crystal	symmetry	method	E<sub>f</sub> [eV/atom]	expt.
ordered Ti<sub>7</sub>Ta<sub>0.5</sub>Nb<sub>0.5</sub>	Amm2, no. 38	r2SCAN	0.07	-
WMoIrPt	Pmmm, no. 47	r2SCAN	-0.28	-
Th<sub>7</sub>Fe<sub>3</sub>	P6<sub>3</sub>mc, no. 186	r2SCAN	0.07	-
Cs<sub>2</sub>CaVCl<sub>6</sub>	Fm-3m, no. 225	r2SCAN+U+rVV10	-2.29	-
Sc<sub>2</sub>Co<sub>3</sub>Ir	P6<sub>3</sub>/mmc, no. 194	r2SCAN	-0.49	-
MnOsSb<sub>2</sub>O<sub>6</sub>	P2<sub>1</sub>/c, no. 14	r2SCAN+U	-1.33	-
C<sub>10</sub>H<sub>11</sub>Cl<sub>2</sub>N<sub>3</sub>Pd	P-1, no. 2	r2SCAN+rVV10	-0.13	-
Ra2Cu2PaSe5	C2/m	r2SCAN+rVV10	-1.53	-
Ni3OF5	P1	r2SCAN+U	-2.00	-
Hf<sub>2</sub>Zr<sub>8</sub>Ti	C2/m, no. 12	r2SCAN	0.08	-
Ce<sub>4</sub>CNCl<sub>2</sub>	P2/m, no. 10	r2SCAN	-1.54	-
Bi2Ga2Al2O9	Pbam	r2SCAN	-2.24	-
AcAsO<sub>3</sub>	P2<sub>1</sub>/m, no. 11	r2SCAN	-2.71	-
MnPo<sub>2</sub>O<sub>6</sub>	P2<sub>1</sub>/c, no. 14	r2SCAN+U	-1.38	-
SnTe	Cmcm	r2SCAN+rVV10	-0.26	SnTe (NaCl structure (B1), Fm-3m): formation enthalpy -61.2 kJ/mol (298 K)
Cs<sub>3</sub>Pm<sub>2</sub>HoS<sub>6</sub>	C2/m, no. 12	r2SCAN+rVV10	-2.15	-
C<sub>7</sub>H<sub>12</sub>N<sub>4</sub>O<sub>3</sub>S	P2<sub>1</sub>, no. 4	r2SCAN+rVV10	-0.35	-
BaPdO<sub>2</sub>	Cmcm, no. 63	r2SCAN	-1.79	-
TaWGe	P-62m	r2SCAN	-0.16	-
Sr2Cu3O4Br2	I4/mmm	r2SCAN+U	-1.71	-
Sr<sub>2</sub>CaSn<sub>6</sub>	C2/m, no. 12	r2SCAN	-0.46	-
RhIrZn<sub>4</sub>Si<sub>2</sub>	P-6m2, no. 187	r2SCAN	-0.44	-
BaNi<sub>4</sub>Sb<sub>12</sub>	Im-3, no. 204	r2SCAN	-0.25	-
Y<sub>2</sub>Ga<sub>2</sub>Ge	C2/m, no. 12	r2SCAN	-0.76	-
MgNi<sub>2</sub>In<sub>2</sub>	P2<sub>1</sub>/m, no. 11	r2SCAN	-0.16	-
LaNi2SnN	Cmcm	r2SCAN	-0.64	-
YAg	Pnma	r2SCAN	-0.30	YAg (Pm-3m): formation enthalpy -53.6 kJ/mol, or -0.278 eV/atom
Zr<sub>4</sub>ZnO<sub>2</sub>	Cmcm, no. 63	r2SCAN	-1.70	-
Sc<sub>3</sub>Pd<sub>12</sub>Cu	P4/mmm, no. 123	r2SCAN	-0.66	-
K<sub>7</sub>OI<sub>4</sub>	C2/m, no. 12	r2SCAN+rVV10	-1.40	-
Sc<sub>5</sub>HfC<sub>4</sub>	C2/m, no. 12	r2SCAN	-0.68	-
CeMgPa<sub>2</sub>O<sub>8</sub>	I-4m2, no. 119	r2SCAN	-3.68	-